First-principles data

1. HfZrN2 [C2/m], (010) surface, 7.9 Å film: PBEsol N(E) within ~0.2 eV of E_F 0.582 states/eV per atom
2. B2 IrAl [Pm-3m], Pt substituting for Al, 1 in 16: r2SCAN N(E) within ~0.4 eV of E_F 0.240 states/eV per atom
3. Zn2AgPt3 [No. 123], neutral vacancy on the silver sublattice, 24-atom cell, from the pure elements: PET-OMat-S (machine-learned potential) formation energy E_f 1.34 eV
4. PtCo3Sc2 [No. 166], neutral antisite platinum on the cobalt sublattice, 24-atom cell, from the pure elements: LDA (remark: doubtful: it includes the strain energy of another functional's geometry) formation energy E_f -1.03 eV
5. In4PdPt2 [No. 166], (10-11) slab, 7.2 Å film: HSE06 E_vac − E_F 4.20 eV
6. Cu4AgNi3 [No. 25], cadmium-on-silver substitution, 1 in 4: r2SCAN a 2.583 Å, cell length b 7.118 Å, cell parameter along the c axis 5.152 Å, average of the 12 shortest interatomic distances from the doping site 2.632 Å, relative variation of the volume per atom 0.463 %
7. GaS [No. 166]: GW (G₀W₀@r²SCAN) calculated widest DOS gap near the Fermi level E_F 2.752 eV, calculated HOMO-LUMO energy gap ΔE_HL 2.752 eV [measured: GaS (3-layer polytype, R-3m): band gap = 2.55 eV (film, room-temperature photoluminescence)]
8. γ-MoC [P-6m2], Si substituting for C, 1 in 18: HSE06 N(E) within ~0.4 eV of E_F 0.190 states/eV per atom
9. V2Ta [No. 194]: BEEF-vdW N(E) within ~0.4 eV of E_F 1.019 states/eV per atom
10. RhAcH6 [No. 166], nickel-on-rhodium substitution, 1 in 4: r2SCAN (remark: doubtful: the moment doesn't fit the electron count, so bands are partly filled on this k-mesh) net spin magnetization integrated over the cell 0.627 μ_B, maximum site-projected spin moment 0.225 μ_B
11. In2Ag7Au3 [No. 156], zinc-on-silver substitution (site 1 of 7), 1 in 28: HSE06 N(E) within ~0.4 eV of E_F 0.277 states/eV per atom
12. Sn2Sc5Sb [No. 140], neutral vacancy on the scandium sublattice (14-fold site), 32-atom cell: PBEsol (remark: doubtful: the average over energy may be far from the value at the Fermi level itself, and can even change the other way) N(E) within ~0.4 eV of E_F 1.050 states/eV per atom
13. Zn2Au2MgSr [No. 164]: PBEsol stiffness matrix element C33 76.89 GPa, stiffness matrix element C44 19.90 GPa, Poisson's ratio (Hill) 0.318, speed of sound (longitudinal, polycrystalline) 3.465 km/s, S-wave velocity of the polycrystalline material 1.792 km/s, Θ_D (elastic) 218.0 K
14. ordered SnS1.6Se0.4 [No. 164], arsenic-on-sulfur substitution (site 3 of 4), 1 in 24: LDA net spin magnetization integrated over the cell 1 μ_B, maximum site-projected spin moment 0.491 μ_B
15. V2CaB6 [No. 71]: r2SCAN average volume per atom 9.6 Å3/atom
16. RhU2C2 [No. 139]: LDA N(E) within ~0.4 eV of E_F 1.785 states/eV per atom, spin polarisation in the vicinity of the Fermi level 25.71 %, maximum site-projected spin moment 0.467 μ_B